DFT results

crystal	symmetry	system	experiment	functional	remark	result
orthorhombic Sn₂S₃Se	#46	+2% (001) biaxial strain	-	GLLB-SC	doubtful	hole effective mass (harmonic mean over directions) 0.825 m₀
cubic Na₂PtH₆	#225	-	-	PBEsol	-	incompressibility 25 GPa
MgZnTe2	P-4m2	+2.4% biaxial strain in the (110) plane	-	GW (G0W0 from PBEsol)	-	calculated energy gap 2.2 eV
orthorhombic AgCu₂Al	#44	-	-	PBE	-	density of states within about 0.4 eV of the Fermi energy 0.283 states/eV per atom
monoclinic TiSi₂O₆	#5	under uniaxial strain of +0.8% in the [010] direction	-	rigid-ion Morse (force field)	-	average volume per atom 14 Å^3/atom
monoclinic HfZrTi₂Si₈	#8	-0.5% (001) biaxial strain	-	PBE	-	average volume per atom 15 Å^3/atom
cubic SrTiO₃	#221	-2% (001) biaxial strain	unstrained SrTiO3 (cubic perovskite, Pm-3m): highest zone-centre phonon = 546 cm⁻¹ (earlier experimental reports)	LDA	without LO-TO splitting	maximum zone-center phonon frequency (no LO-TO splitting) 621 1/cm
Na2PtO2	Immm	+1.2% biaxial strain in the (001) plane	-	LDA	without LO-TO splitting	maximum zone-center phonon frequency (no LO-TO splitting) 563 1/cm
Nb4AsP3	Pmm2	+1.5% uniaxial strain along [010], other dimensions held	-	PBEsol	-	mean nearest-neighbour distance 2.538 Å; minimum first-shell coordination distance d_min of P 2.518 Å; first-shell P bond distance (max.) 2.553 Å
monoclinic Lu₂GaAlO₆	#12	-	-	PBE+D3(BJ)	-	E_f -2.9 eV atom⁻¹
YZnGaO4	R3m	+0.8% biaxial strain in the (10-10) plane	-	PBE	doubtful	hole effective mass (harmonic mean over directions) 1.669 m₀
PdSe	F-43m	-	-	PET-OMAD-S (machine-learned potential)	-	ΔE (vs. P42/m phase) 238.3 meV/atom
tetragonal Zr₂CP	#123	-	-	MACE-MPA-0 (machine-learned potential)	-	incompressibility 154 GPa
monoclinic Hf₅C₃Si₂	#12	pressure: 3 GPa	-	PBEsol	-	density of states within about 0.2 eV of the Fermi energy 0.253 states/eV per atom
rhombohedral Ge₇Si	#146	+2.25% [0001]/[11̄00] shear strain	-	PET-MAD-S 1.6 (machine-learned potential)	-	strain energy 1.543 meV/atom; shear stress component 1.060 GPa
trigonal SrMg₂P₂	#164	-	-	PET-MAD-S 1.6 (machine-learned potential)	-	incompressibility 54 GPa
tetragonal CaCoNiP₂	#119	-	-	PBE	-	density of states within about 0.2 eV of the Fermi energy 0.694 states/eV per atom; spin polarization near the Fermi level -31.80 %; highest spin moment of any atom 0.535 Bohr magnetons
tetragonal SrO₂	#139	-	highest zone-centre phonon = 865 cm⁻¹ (powder, Raman)	MACE-MPA-0 (machine-learned potential)	without LO-TO splitting	maximum zone-center phonon frequency (no LO-TO splitting) 876 1/cm
tetragonal InGa₂Bi₃	#119	+2% (001) biaxial strain	-	PBE	-	out-of-plane strain ε⊥ for the (001) orientation -2.222 %
RhCo	R-3m	at 1.5 GPa	-	PBE	-	net magnetization 1.1 μB per atom
tetragonal NbWCr₂N₂	#129	ordering with P4/nmm symmetry, 0% of pairs unlike	-	r2SCAN	-	density of states within about 0.4 eV of the Fermi energy 0.425 states/eV per atom
monoclinic PtNi₃SiGe₃	#6	-	-	PW91	-	calculated energy gap 0.0 eV
triclinic MgCdZnO₃	#1	ordering with P1 symmetry, 53% of pairs unlike	-	PBEsol	-	E − E(Cm order, 50% unlike pairs) -3.265 meV/atom
orthorhombic Ga₂AlAs₃	#44	under uniaxial strain of +3% in the [010] direction	-	PBE+D4	-	average volume per atom 23 Å^3/atom
monoclinic Sc₃InAlN₅	#8	-	-	SevenNet-l3i5+D3(BJ) (machine-learned potential)	-	lowest zone-center optical phonon frequency (negative if imaginary) 131.1 1/cm
tetragonal GeSb₂Se₄	#119	pressure: 4.5 GPa	-	PBEsol	-	average volume per atom 24 Å^3/atom
MgHg2PAs	P3m1	-	-	TPSS	-	density of states within about 0.2 eV of the Fermi energy 0.244 states/eV per atom
monoclinic Cd₄SeTe₃	#6	-	-	PBE	doubtful: it includes the strain energy of another functional's geometry	E − E(Cm order, 42% unlike pairs) -1.844 meV/atom
tetragonal LiCaSb	#129	+3% (001) biaxial strain	-	PBEsol	-	a-axis length 4.614 Å; cell length c 7.057 Å; ρ 3.730 g/cc; mean nearest-neighbour distance 2.934 Å; minimum first-shell coordination distance d_min of Li 2.832 Å; out-of-plane strain ε⊥ for the (001) orientation -3.159 %
LaAsAl2O6	R32	-	-	PBE	-	calculated lowest direct band-gap energy E_dir 1.203 eV
LaCo2Si	R-3m	-	-	PBE	-	density of states within about 0.2 eV of the Fermi energy 0.937 states/eV per atom; mean Fermi velocity ⟨vF⟩ 2.381 10⁵ m/s
tetragonal TaSbS₅	#107	-	-	PBE	-	ρ 3.175 g/cc; mean nearest-neighbour distance 2.359 Å; a-axis length 6.721 Å; cell length c 10.72 Å; mean S-site bond distance (CN = 2) 2.490 Å